DFT results

With PET-OMat-S (machine-learned potential), we obtain for monoclinic TiTa4Mo (space group C2/m, #12) (under uniaxial strain of +0.75% in the [100] direction) an average volume per atom of 17.6 Å3/atom.

With GGA-PBEsol, we obtain for Li2TaBiO6 (space group R3) an elastic constant C13 of 77.97 GPa, an elastic constant C33 of 229.5 GPa, an elastic constant C44 of 94.76 GPa, an isotropic Poisson ratio (VRH) of 0.218, an aggregate compressional wave velocity VP of 5.499 km/s and a vt (polycrystal) of 3.302 km/s.

With r²SCAN, we obtain for Pb4Cd2Se5Te (space group P-3m1) (+1.5% biaxial strain in the (0001) plane, other dimensions held) a theoretical Eg (direct) of 0.799 eV.

Calculations on hexagonal LaIr (space group P63/mmc, #194) with HSE yield a theoretical band-gap energy of 0.00 eV.

With HSE, we obtain for orthorhombic chromium tetraboride (CrB4) (space group Immm, #71) (remark: without LO-TO splitting) a highest optical phonon frequency at Γ of 1001 1/cm.

Calculations on CsTl2NbTe4 (space group I-42m) with mBEEF yield a formation energy per atom of -0.59 eV/atom.

With HSE12s+SOC, we obtain for Ti4ZrV3Ge4 (space group I-42m) an average volume per atom of 15.7 Å3/atom.

With GFN1-xTB (tight binding), we obtain for tetragonal In3Ga2AlP6 (space group P-4m2, #115) an elastic constant C44 of 40.04 GPa, an isotropic Poisson ratio (VRH) of 0.313, a Vickers hardness (empirical model) of 4.640 GPa, an aggregate compressional wave velocity VP of 5.291 km/s, a vt (polycrystal) of 2.760 km/s and a Debye temperature ΘD from the average sound velocity of 319.2 K.

Calculations on ZrNbSe4 (space group I-4m2) (-1.5% uniaxial strain along [001], other dimensions held) with TASK yield a density of electronic states g(E) within roughly 0.2 eV on either side of the Fermi level of 0.362 states/eV per atom.

With GGA-PBEsol, we obtain for tetragonal MgLaY (space group I4mm, #107) (under +2.25% shear between [110] and [001]) a lowest zone-centre optic mode frequency (negative when imaginary) of 60.52 1/cm.

Calculations on In3GaP3Sb (space group R3m) (+3% uniaxial strain along [1-100]) with r²SCAN yield a lowest zone-centre optic mode frequency (negative when imaginary) of 39.50 1/cm.

With HISS+SOC, we obtain for Ta2GaC MAX phase (space group P63/mmc) (-2.4% biaxial strain in the (0001) plane) a density of electronic states g(E) within roughly 0.2 eV on either side of the Fermi level of 0.297 states/eV per atom, an E_strain of 19.84 meV/atom and a half-trace of the in-plane stress tensor (compression negative) of -9.922 GPa.

With r2SCAN+D3(BJ), we obtain for monoclinic Al2InSe2S2 (space group Cm, #8) an average volume per atom of 20.2 Å3/atom.

Calculations on tetragonal Ba2CuAuO4 (space group P4/mmm, #123) ((100) plane strained biaxially by -2%) with r²SCAN yield a density of electronic states g(E) within roughly 0.2 eV on either side of the Fermi level of 0.464 states/eV per atom, a DOS spin polarization near EF of -56.90 %, a largest local spin magnetic moment μ_spin of 0.164 μ_B and a half-trace of the in-plane stress tensor (compression negative) of -3.081 GPa.

With GGA-PBEsol, we obtain for Nb2AuC (space group R3m) a direction-averaged ρλ of 9.713 10⁻¹⁶ Ω m², an in-plane ρ0 × λ (⊥ c) of 8.813 10⁻¹⁶ Ω m², a ρ0λ along c of 12.20 10⁻¹⁶ Ω m², an isotropic Poisson ratio (VRH) of 0.348, an aggregate compressional wave velocity VP of 5.211 km/s and a vt (polycrystal) of 2.517 km/s.

With rVV10, we obtain for β-TiBr3 (space group P63/mcm) (at 1 GPa) an average volume per atom of 26.6 Å3/atom. Measurements on TiBr3 (R-3) at ambient pressure find a volume of 28.21 Å³/atom (diffraction).

Calculations on cubic PtCu2Al (space group F-43m, #216) with MS-PBEl yield an average volume per atom of 13.0 Å3/atom.

Calculations on GdOF (space group R-3m) with GGA-PBEsol yield a theoretical density of 7.843 g/cm^3, an average nearest-neighbour interatomic distance of 2.339 Å, an a of 3.835 Å, a lattice constant c of 19.17 Å and an avg. NN distance at the Gd site (8 neighbors) of 2.373 Å. Experimentally, GdOF (R-3m) has a = 3.865, c = 19.258 Å (powder, X-ray diffraction). Experimentally, GdOF (phase not stated) has a density of 7.67 g/cm³.

With GGA-PBEsol, we obtain for SrLaAu2P2 (space group P-3m1) a B0 of 86 GPa.

With DFT-LDA, we obtain for tetragonal La4Ag3Zn (space group P4/mmm, #123) a theoretical band-gap energy of 0.00 eV.

Calculations on monoclinic Ti2CuAl3 (space group Pm, #6) with HSE yield a lowest zone-centre optic mode frequency (negative when imaginary) of 64.82 1/cm.

With r²SCAN, we obtain for In4AlAs4Sb (space group R3m) a formation energy per atom of -0.38 eV/atom.

Calculations on tetragonal CaBeSi2As4 (space group I-4, #82) with GGA-PBEsol (remark: doubtful) yield a conduction-band effective mass of 0.25 m_0.

Calculations on rhombohedral KCoTe2 (space group R3m, #160) with RPA@r2SCAN yield a formation energy per atom of -0.50 eV/atom.